{"compound": "TiNb2Ga3", "space_group": "No. 10", "method": "r²SCAN", "volume per atom [Å³ per atom]": 16}
{"compound": "VAu3", "space_group": "No. 221", "method": "SevenNet-0 (machine-learned potential)", "volume per atom [Å³ per atom]": 17}
{"compound": "Z-phase TaCrN", "space_group": "No. 129", "method": "HISS", "volume per atom [Å³ per atom]": 11}
{"compound": "RuPb2", "space_group": "No. 140", "method": "HISS", "volume per atom [Å³ per atom]": 21}
{"compound": "Mg3Sc4Cu", "space_group": "No. 123", "method": "GGA-PBEsol", "volume per atom [Å³ per atom]": 21}
{"compound": "HfZr5Fe8In2", "space_group": "C2/m", "method": "PET-OMat-S (machine-learned potential)", "volume per atom [Å³ per atom]": 15}
{"compound": "Sc8SnBi3", "space_group": "No. 107", "method": "MACE-MPA-0 (machine-learned potential)", "volume per atom [Å³ per atom]": 25}
{"compound": "ScMoO4F", "space_group": "No. 12", "method": "r²SCAN", "volume per atom [Å³ per atom]": 17}
{"compound": "Ta16Cu2Au2AlGa3", "space_group": "No. 97", "method": "r²SCAN", "volume per atom [Å³ per atom]": 17}
{"compound": "HfTiPd4", "space_group": "No. 65", "method": "MACE-MPA-0 (machine-learned potential)", "volume per atom [Å³ per atom]": 17}
{"compound": "NaAgZnSnS4", "space_group": "No. 82", "method": "HSE", "volume per atom [Å³ per atom]": 24}
{"compound": "Mn4CoAl5", "space_group": "No. 123", "method": "GGA-PBEsol", "volume per atom [Å³ per atom]": 12}
{"compound": "Mo2SeTe3", "space_group": "No. 8", "method": "r²SCAN+rVV10", "volume per atom [Å³ per atom]": 24}
{"compound": "Pd2NiF8", "space_group": "No. 12", "method": "GGA-PBEsol", "remark": "not the ground state", "volume per atom [Å³ per atom]": 12}
{"compound": "La2CdHgSi2", "space_group": "C2", "method": "PET-MAD-S 1.6 (machine-learned potential)", "volume per atom [Å³ per atom]": 25}
{"compound": "YWN3", "space_group": "No. 12", "method": "SevenNet-0 (machine-learned potential)", "remark": "doubtful: it relaxed to a cell whose proportions differ from the given one's by over 8%", "volume per atom [Å³ per atom]": 14}
{"compound": "Li2BaCaBi2", "space_group": "No. 12", "method": "PET-OMat-S (machine-learned potential)", "volume per atom [Å³ per atom]": 30}
{"compound": "EuZn2Ge2", "space_group": "No. 139", "method": "PET-OMat-S (machine-learned potential)", "volume per atom [Å³ per atom]": 20}
{"compound": "Nb2AlMo", "space_group": "No. 225", "method": "r²SCAN", "volume per atom [Å³ per atom]": 17}
{"compound": "SrRuAgP", "space_group": "No. 129", "method": "r²SCAN", "volume per atom [Å³ per atom]": 22}
{"compound": "ScBiSb2S3Te3", "space_group": "No. 6", "method": "PET-OMAD-S+D3(BJ) (machine-learned potential)", "volume per atom [Å³ per atom]": 26}
{"compound": "Hf2NiAg3", "space_group": "No. 99", "method": "GGA-PBEsol", "volume per atom [Å³ per atom]": 17}
{"compound": "TiV3ZnAlC2", "space_group": "No. 8", "method": "MACE-MPA-0 (machine-learned potential)", "volume per atom [Å³ per atom]": 13}
{"compound": "Cs2NaMnH6", "space_group": "P-3m1", "method": "GGA-PBEsol", "volume per atom [Å³ per atom]": 19}
{"compound": "Mn2Ge", "space_group": "No. 69", "method": "r²SCAN", "volume per atom [Å³ per atom]": 15}
{"compound": "CaZr4Zn5", "space_group": "P4/mmm", "method": "GGA-PBEsol", "volume per atom [Å³ per atom]": 19}
{"compound": "LaAgGa2Al", "space_group": "No. 119", "method": "GGA-PBEsol", "volume per atom [Å³ per atom]": 20}
{"compound": "KIO2F2", "space_group": "No. 29", "method": "r²SCAN", "volume per atom [Å³ per atom]": 17, "observed": "volume = 17.53 Å³/atom (diffraction)"}
{"compound": "Li5CuO4", "space_group": "No. 12", "method": "r²SCAN", "volume per atom [Å³ per atom]": 9}
{"compound": "BaSr2Sc2O6", "space_group": "No. 139", "method": "rigid-ion Morse (force field)", "volume per atom [Å³ per atom]": 16}
{"compound": "InAlBSb3", "space_group": "No. 8", "method": "r²SCAN", "volume per atom [Å³ per atom]": 27}
{"compound": "Ti4Fe3Ir", "space_group": "No. 123", "method": "GGA-PBEsol", "volume per atom [Å³ per atom]": 13}